Calculated properties

crystal  symmetry  case  functional  remark  result  experiment
cubic hafnium chromium nitride Hf<sub>3</sub>CrN<sub>4</sub>  Pm-3m  -  PBE  -  net spin moment 0.43 Bohr magnetons per atom  -
Ti6AlInC2  Pmma  +1.5% biaxial strain in the (100) plane  PBEsol  -  maximum first-shell Al–neighbour separation r<sub>max</sub> 2.974 Å; lattice strain perpendicular to the (100) planes -0.867 %  -
tetragonal CeCu2Ge2  I4/mmm  (001) biaxial strain, ε∥ = +2.25%, ε⊥ = 0  PET-OMat-S (machine-learned potential)  -  strain energy per atom 10.37 meV/atom; average in-plane stress (tensile positive) 3.918 GPa  -
Ge3Si5  Cm  -  HSE06@PBE  -  calculated smallest valence-to-conduction band gap at the same k-point 1.418 eV  -
rhombohedral yttrium scandium phosphide YSc<sub>3</sub>P<sub>4</sub>  R-3m  -  PBEsol  -  heat of formation -1.56 eV per atom  -
orthorhombic iron niobium oxide FeNbO<sub>4</sub>  Cmmm  (001)-plane biaxial strain: -2%  PBEsol  not the ground state; doubtful  mean density of states in a window of roughly ±0.2 eV centred on E<sub>F</sub> 0.169 states/eV per atom; spin polarization near the Fermi level -28.10 %  -
silver bismuth chloride AgBiCl<sub>4</sub>  -  nanosheet  PBEsol  -  lowest optical-branch frequency at the BZ center (negative for an imaginary mode) 22.43 cm^-1  -
vacancy-ordered double perovskite Cs<sub>2</sub>SnCl<sub>6</sub>  Fm-3m  -  GW (G0W0@PBE)  -  calculated energy band gap 5.15 eV  optical gap = 3.97 eV (cubic vacancy-ordered double perovskite, powder, UV-visible reflectance/absorption)
LaTiO2S  P4/mmm  -  MACE-MPA-0 (machine-learned potential)  -  heat of formation -2.66 eV per atom  -
rhombohedral ordered Sn<sub>0.5</sub>Ge<sub>0.25</sub>Si<sub>0.25</sub>  R3m  +2.4% strain along the [11-20] axis, no transverse cell relaxation  PET-MAD-S 1.6 (machine-learned potential)  -  strain energy per atom 3.611 meV/atom; stress along the uniaxial loading direction (positive for tension) 1.720 GPa  -
γ-HMnO<sub>2</sub>  P2<sub>1</sub>/c  P = 16 GPa  HSE06  -  net spin moment 0.00 Bohr magnetons per atom  -
NaAgCl2  Amm2  -  PBEsol  -  cell volume per atom 21.9 Å³/atom  -
tetragonal tungsten oxide WO<sub>3</sub>  P4/nmm  -  PET-OMat-S (machine-learned potential)  -  cell volume per atom 14.4 Å³/atom  volume = 13.83 Å³/atom (diffraction)
TaWS<sub>2</sub>Te<sub>2</sub>  -  nanosheet  LDA  -  mean density of states in a window of roughly ±0.2 eV centred on E<sub>F</sub> 0.656 states/eV per atom  -
tetragonal Ti-Mo-Ru compound Ti<sub>2</sub>MoRu  P4/mmm  -  PBEsol  -  mean density of states in a window of roughly ±0.2 eV centred on E<sub>F</sub> 0.733 states/eV per atom; ⟨v<sub>F</sub>⟩ 5.265 10⁵ m/s; direction-averaged Drude plasma frequency 6.768 eV; basal-plane Drude plasma energy ħω_p 6.951 eV; c-axis Drude plasma frequency 6.386 eV; ρ × λ (directional average) 6.748 10⁻¹⁶ Ω m²  -
MnAgBr2  R3m, #160  -  PBE  -  calculated energy band gap 0.00 eV  -
cubic Mg-Dy compound MgDy  Pm-3m  -  PBEsol  without LO-TO splitting  maximum zone-center phonon frequency (no LO-TO splitting) 214 cm^-1  -
monoclinic copper nickel oxide CuNi<sub>2</sub>O<sub>3</sub>  C2/m  -  MACE-MPA-0 (machine-learned potential)  -  cell volume per atom 9.5 Å³/atom  -
hexagonal tantalum niobium nitride Ta<sub>5</sub>NbN<sub>6</sub>  P-6  +2.4% strain along the [11-20] axis, no transverse cell relaxation  PBEsol  -  average distance from each atom to its closest neighbor 2.089 Å; smallest first-neighbour distance of nitrogen 2.047 Å; maximum first-shell N–neighbour separation r<sub>max</sub> 2.189 Å  -
monoclinic scandium gallium nitride ScGa<sub>5</sub>N<sub>6</sub>  Cm  -  PET-OMAD-S (machine-learned potential)  -  lowest optical-branch frequency at the BZ center (negative for an imaginary mode) 122.6 cm^-1  -
L10 PtZn  -  P = 12 GPa  PBE  without LO-TO splitting  maximum zone-center phonon frequency (no LO-TO splitting) 222 cm^-1  -
trigonal ordered In<sub>0.75</sub>Ga<sub>0.25</sub>Te<sub>0.5</sub>Se<sub>0.5</sub>  P3m1  -  r²SCAN+D3(BJ)  -  calculated smallest valence-to-conduction band gap at the same k-point 0.394 eV  -
hcp Al  P6<sub>3</sub>/mmc  -  LDA  without LO-TO splitting  maximum zone-center phonon frequency (no LO-TO splitting) 313 cm^-1  -
monoclinic BiSbSTe<sub>2</sub>  Cm  (100)-plane biaxial strain: +0.8%  PET-OMat-S+D3(BJ) (machine-learned potential)  -  strain energy per atom 0.665 meV/atom; average in-plane stress (tensile positive) 0.448 GPa  -
tetragonal cerium hafnium oxide Ce<sub>2</sub>HfO<sub>6</sub>  I4/mmm  -  MACE-MPA-0 (machine-learned potential)  -  heat of formation -3.59 eV per atom  -
MgZnSi2O6  Cm  -1% uniaxial strain along [010]  PET-OMat-S (machine-learned potential)  -  cell volume per atom 10.6 Å³/atom  -
ScTlSe2  R-3m  -3.6% uniaxial strain along [0001], other dimensions held  PET-OMat-S (machine-learned potential)  without LO-TO splitting  maximum zone-center phonon frequency (no LO-TO splitting) 257 cm^-1  -
rhombohedral ruthenium cobalt silicide RuCo<sub>3</sub>Si<sub>4</sub>  R3  -  PBE  -  mean density of states in a window of roughly ±0.2 eV centred on E<sub>F</sub> 0.636 states/eV per atom; spin polarization near the Fermi level -30.26 %; maximum spin magnetic moment on a single atom 0.199 μ_B  -
CoTiO<sub>2</sub>Br<sub>2</sub>  -  nanosheet, uniaxial ΔL/L<sub>0</sub> = -2% along the in-plane direction orthogonal to a shortest lattice vector  PBEsol  -  maximum spin magnetic moment on a single atom 2.401 μ_B; strain energy per atom 3.167 meV/atom; uniaxial stress as force per unit width (positive for tension) -2.480 N/m  -
orthorhombic hafnium niobium nitride HfNb<sub>4</sub>N<sub>5</sub>  Immm  P = 4 GPa  PBE  -  unit cell dimension a 3.113 Å; b-axis length 4.383 Å; cell length c 15.98 Å; theoretical density 9.450 g/cm3; average distance from each atom to its closest neighbor 2.193 Å; mean Nb-site bond distance (CN = 6) 2.229 Å  -
tetragonal Ir-Cu compound Ir<sub>2</sub>Cu  I4/mmm  -  MACE-MPA-0 (machine-learned potential)  -  stiffness matrix element C44 127.7 GPa; VRH Poisson's ratio 0.294; longitudinal wave speed c<sub>L</sub> in a polycrystal 4.723 km/s; transverse acoustic velocity v<sub>T</sub> in polycrystalline form 2.550 km/s; Debye temperature Θ<sub>D</sub> from the average sound velocity 353.4 K  -
K2TaNbO6  Pm  -1.5% biaxial strain in the (001) plane  PBE  doubtful  reciprocal of the direction-averaged inverse hole effective mass 1.450 m_0  -